First-principles data

MoVS4 in P-6m2, at 2 GPa by LDA => electronic DOS in a window of about ±0.2 eV centered on the Fermi energy 0.494 states/eV per atom, largest single-site spin moment (m_max) 0.000 Bohr magnetons
ytterbium niobate in Cmmm, No. 65 by GGA-PBE (remark: 4f levels left out) => harmonic mean of the directional hole effective masses 2.271 m_e
V-Ag-Zn compound V3AgZn8 in P4/mmm, No. 123 by r²SCAN => net spin moment 0.36 μB per atom
lithium metathiogermanate in Cc, No. 9 by r2SCAN+rVV10 => calculated direct band gap 3.010 eV
cubic K2SiF6 in Fm-3m, +3% uniaxial strain along [111] by r²SCAN => energy difference ΔE with respect to the unstrained lattice 1.244 meV per atom, uniaxial tensile stress (negative in compression) 0.923 GPa
L10 CuNi, -2.4% biaxial strain in the (001) plane, other dimensions held by LDA (remark: doubtful) => electronic DOS in a window of about ±0.2 eV centered on the Fermi energy 0.985 states/eV per atom
BInNSb in R3m, No. 160 by LDA (remark: doubtful: it includes the strain energy of another functional's geometry) => ΔE_f 0.00 eV per atom
Cr3Ge in Pm-3n, -2% uniaxial strain along [110] by GGA-PBEsol => electronic DOS in a window of about ±0.2 eV centered on the Fermi energy 0.736 states/eV per atom, energy difference ΔE with respect to the unstrained lattice 5.402 meV per atom, uniaxial tensile stress (negative in compression) -7.535 GPa
La-Pt compound LaPt5 in P6/mmm, No. 191 by MACE-MPA-0 (machine-learned potential) => volume per atom 19.1 A^3/atom; vs experiment: volume 18.42 Å³/atom (diffraction)
Hf3SiO8 in P2/m, at 3 GPa by GGA-PBEsol => volume per atom 11.0 A^3/atom
Zr4Co7Ge6 (zirconium cobalt germanide) in Im-3m, No. 229 by GGA-PBE (remark: doubtful: it includes the strain energy of another functional's geometry) => ΔE_f -0.60 eV per atom
TiCrN2 (titanium chromium nitride) in R-3m, No. 166 by GGA-PBEsol => volume per atom 8.9 A^3/atom
h-BN in P63/mmc, +2% biaxial strain in the (0001) plane by LDA (remark: doubtful) => harmonic mean of the directional hole effective masses 0.940 m_e
KFe2F7 (potassium iron fluoride) in Cmmm, No. 65 by PBE+U => largest single-site spin moment (m_max) 4.410 Bohr magnetons
Co-Ni-Cu compound Co2NiCu in I4/mmm, No. 139 by PET-OMat-S (machine-learned potential) => bulk modulus B_0 183 GPa
rhombohedral perovskite potassium niobate, started as R3m by GGA-PBE => lattice parameter along the a axis 5.735 Å, c-axis lattice parameter 7.060 Å, density 4.459 g/cc, mean NN distance 2.071 Å, shortest interatomic distance involving Nb 1.893 Å; vs experiment: KNbO3 (orthorhombic, Amm2): density 4.621 g/cm³ (single crystal)
Nb2Zr2N3 (niobium zirconium nitride) in I4/mmm, No. 139, +2.4% uniaxial strain along [110] by LDA => electronic DOS in a window of about ±0.2 eV centered on the Fermi energy 0.474 states/eV per atom
Zn2SSe in P3m1, +1.5% biaxial strain in the (0001) plane by Stillinger-Weber (force field) => energy difference ΔE with respect to the unstrained lattice 4.005 meV per atom, mean biaxial stress (tension positive) 2.007 GPa
ordered Sn0.25Ge0.75 in P-4m2, No. 115 by GGA-PBE => lattice parameter along the a axis 4.233 Å, c-axis lattice parameter 6.012 Å, density 5.189 g/cc, mean NN distance 2.567 Å, shortest center-to-vertex distance in the Sn coordination polyhedron 2.657 Å, longest center-to-vertex distance in the Sn coordination polyhedron 2.657 Å
BaPbNb2O6 (barium lead niobium oxide) in P4/mmm, No. 123 by GGA-PBE => calculated band-gap energy 0.00 eV
BCo2LaO6 in R32, No. 155 by MACE-MPA-0 (machine-learned potential) (remark: without LO-TO splitting) => highest Γ-point phonon frequency 1005 cm⁻¹
P2Sb2Zn4Zr in P4/mmm, No. 123 by LDA => ΔE_f -0.12 eV per atom
AsIn3NP in Imm2, No. 44, +2.25% shear strain between [010] and [001] by GGA-PBE => energy difference ΔE with respect to the unstrained lattice 1.360 meV per atom, shear stress component 0.847 GPa
alpha-tin in Fd-3m, No. 227 by WC => electronic DOS in a window of about ±0.2 eV centered on the Fermi energy 0.059 states/eV per atom